Simulation summary

hcp La [P63/mmc] / DFT (PBEsol) / density: 6.644 g/cm³ / mean distance to the nearest neighbour: 3.659 Å / lattice constant a: 3.664 Å / lattice constant c: 5.972 Å / mean distance from the La site to its 12 nearest neighbours: 3.662 Å [lab value: La (hexagonal close-packed, P63/mmc): density = 6.17 g/cm³ (293 K)]
CdS4Zn3 [P3m1, trigonal], uniaxial strain ε = +2.4% along [1-100] / r2SCAN meta-GGA / hole mass (harmonic mean over directions): 0.542 m_e / energy relative to the unstrained cell: 2.974 meV/atom / uniaxial stress, positive in tension: 1.912 GPa
BaCaHfO6Zr [Pmmm, orthorhombic] / MACE-MPA-0 (machine-learned potential) / volume: 14.6 Å³ per atom
CuPt-ordered InGaAs2 [R3m] / DFT (PBEsol) / lowest optical phonon at the zone centre (negative if imaginary): 47.09 cm⁻¹
Mo2Se3Te [P3m1, trigonal], P3m1-type order, 15% pairs of dissimilar atoms / PBE+D3(BJ) / formation energy: -0.56 eV per atom
GaIn3SSe3, two-dimensional structure, -1.2% equibiaxial in-plane strain / r2SCAN meta-GGA (remark: doubtful) / electron affinity: 3.79 eV
HfO5W [Pmn21, orthorhombic], (100) in-plane biaxial strain of +2%, no out-of-plane cell relaxation / PW91 / computed band gap: 1.04 eV
BiCsO3 [Pm-3m, cubic], uniaxial strain ε = -1.6% along [001] / DFT (PBEsol) / volume: 16.2 Å³ per atom
CrInO3 [Pna21, orthorhombic], alternating spin-up and spin-down (001) planes / DFT (PBE) / volume: 10.8 Å³ per atom
SiGe [P21/m], +2.4% biaxial strain in the (001) plane, other dimensions held / B3LYP / computed band gap: 1.47 eV [lab value: Si0.5Ge0.5 (alloy, amorphous): optical gap = 1.45 eV (film, hydrogenated a-Si,Ge:H, about 50 at.% Ge, glow discharge, Tauc plot)]
KLiNb2O6 [R3, rhombohedral] / DFT (PBE) / computed smallest direct gap: 2.700 eV
Al3GaN4 [C2/m, monoclinic], under biaxial strain of +2% in the (001) plane / HSE06@PBE / computed smallest direct gap: 3.687 eV [lab value: Al0.75Ga0.25N (alloy, wurtzite, P63mc): band gap = 5.25 eV (film, 300 K, deep-UV photoluminescence)]
Bi5KO18V4 [Cm, monoclinic] / PBE+U / volume: 14.7 Å³ per atom
alpha-caesium chloride / DFT-LDA / volume: 31.0 Å³ per atom [lab value: volume = 35.04 Å³/atom (diffraction)]
L12 lanthanum tristannide / DFT (PBEsol) / formation energy: -0.65 eV per atom [lab value: formation enthalpy = -243 kJ/mol (give or take 0.021, by direct calorimetry)]
HfTi2Nb3N6 [C2/m], +1% uniaxial strain along [001] / r2SCAN meta-GGA / density of states within about 0.4 eV of the Fermi level: 0.410 states/eV per atom